Calculated properties

We ran r2SCAN on the (001) orthorhombic Co3AuGa2 surface in Pmma, orthorhombic (slab: large) and found that its *COOH adsorption energy ΔE from r2SCAN is -1.04 eV, its *HCOO adsorption energy ΔE from r2SCAN is -1.88 eV and its E_ads(COOH) − E_ads(HCOO) (r2SCAN) is 0.84 eV. We ran r2SCAN on RhIrSe3 in Pna21 and found that its formation energy per atom is -0.4 eV atom⁻¹. We ran r2SCAN on the (101) tetragonal ZnBe(CN2)2 surface in I-42d, tetragonal and found that its γ_surf is 0.7 J/m^2. When trigonal Ba3Y2Hf2Si16N28 in P3m1, trigonal is calculated with r2SCAN, the calculated electronic band gap is 2.8 eV. We ran PBEsol on orthorhombic Nd2NiSn in Cmcm, orthorhombic (remark: 4f moments left out) and found that its net magnetic moment μ is 0.0 μB/atom. We ran r2SCAN on Ba5Ta4O14 in C2/m and found that its cell volume per atom is 15 Å³ per atom. We ran r²SCANh on tetragonal CaBe2N2 in I4/mcm, tetragonal and found that its formation energy per atom is -1.2 eV atom⁻¹. When tetragonal KBa4Ca(BO3)3Te in I4/mcm, tetragonal is calculated with r2SCAN, the cell volume per atom is 18 Å³ per atom. When rhombohedral K3SbSe3S in R3c, rhombohedral is calculated with r²SCAN+rVV10, the formation energy per atom is -1.0 eV atom⁻¹. When trigonal BaLa2O4 in P3m1, trigonal is calculated with r²SCAN+rVV10, the rigidity modulus is 29 GPa and the elastic modulus (E) is 81 GPa. When hexagonal MoPoTe in P63mc, hexagonal is calculated with HSE06, the calculated electronic band gap is 1.0 eV. We ran r2SCAN on LiPa2TaO8 in C2221 and found that its formation energy per atom is -3.4 eV atom⁻¹. We ran r2SCAN on the (103) tetragonal Zr6Ni7Sn6 surface in P-4m2, tetragonal (spin-restricted) and found that its γ_surf is 1.8 J/m^2. We ran r2SCAN on trigonal Hf3PdPtAuAl2Sb in P3m1, trigonal and found that its cell volume per atom is 20 Å³ per atom. When tetragonal Ru3Ta4O14 in P42/mnm, tetragonal is calculated with r2SCAN (remark: the magnetic order is undecided), the largest atom-resolved magnetic moment is 0.43 μB, the magnetization is 0.10 T, the absolute spin polarisation at the Fermi level is 100 % and the energy change from FM to the most stable non-FM ordering is 3.8 meV per magnetic atom. When Bi2S3 in R-3m is calculated with r²SCANh, the cell volume per atom is 27 Å³ per atom. In experiments on Bi2S3 (Pnma), the volume is 25.11 Å³/atom (diffraction). We ran r2SCAN on orthorhombic TaPt3 in Pmmn, orthorhombic and found that its net magnetic moment μ is 0.0 μB/atom. When monoclinic Pt3GeO8 in C2/m, monoclinic is calculated with r2SCAN, the net magnetic moment μ is 0.0 μB/atom. We ran r2SCAN on monoclinic bismuth tetroxide (BiO2) in P21, monoclinic and found that its B0 is 88 GPa. We ran HSE06 on tetragonal LiSr4BiTe3 in P4/nmm, tetragonal and found that its calculated electronic band gap is 0.8 eV. When chalcopyrite CuGaS2 in I-42d is calculated with r²SCAN+rVV10, the B0 is 89 GPa. When it is measured, the bulk modulus is 96 GPa. We ran r²SCAN+rVV10 on orthorhombic BiScO4 in Pca21, orthorhombic and found that its density is 6.59 g/cm3 and its cohesion energy is 5.19 eV atom⁻¹. We ran r2SCAN on the (113) monoclinic CaYHf8C3N7 surface in P2/m, monoclinic (remark: on (113), N next to Ca and Y, H to N) and found that its r²SCAN co-adsorption energy of adjacent NH3 fragments is -1.07 eV. We ran PBEsol on rhombohedral NaNbO2 in R-3m, rhombohedral and found that its B0 is 147 GPa. We ran r2SCAN on cubic Zn6SnO8 in Fm-3m, cubic and found that its rigidity modulus is 63 GPa and its elastic modulus (E) is 168 GPa. We ran r2SCAN on MnFe2Hg in P4/nmm and found that its Wulff-averaged surface energy is 0.97 J/m^2, its area fraction of the dominant facet family in the Wulff shape is 45 %, its equilibrium crystal shape (ECS) flatness is 2.29, its elongation of the Wulff shape is 1, its particle sphericity from the Wulff construction is 0.83 and its energy of formation of a 5 nm nanocrystal is 0.224 eV atom⁻¹. We ran r2SCAN on orthorhombic Ca2GaAlO5 in Ima2, orthorhombic and found that its net magnetic moment μ is 0.0 μB/atom. We ran r²SCAN+rVV10 on the (102) tetragonal ordered HgIn0.5Ga0.5AlS4 surface in P-4, tetragonal (remark: a learned potential puts a cut that couldn't be used 0.09 J/m² lower) and found that its ionization potential (semilocal DFT) is 6.82 eV and its electron affinity at the semilocal level is 4.44 eV. When the (100) tetragonal HfZr2Ge surface in P42/n, tetragonal is calculated with r2SCAN, the γ_surf is 1.9 J/m^2. We ran r²SCAN+U on orthorhombic Al2WO6 in Pbcn, orthorhombic and found that its cell volume per atom is 9 Å³ per atom. When the (100) surface of RbGa3O5 in Pbcm is calculated with r2SCAN, the ionization potential is 5.6 eV. When orthorhombic SrTa6O16 in Amm2, orthorhombic is calculated with r2SCAN, the net magnetic moment μ is 0.0 μB/atom.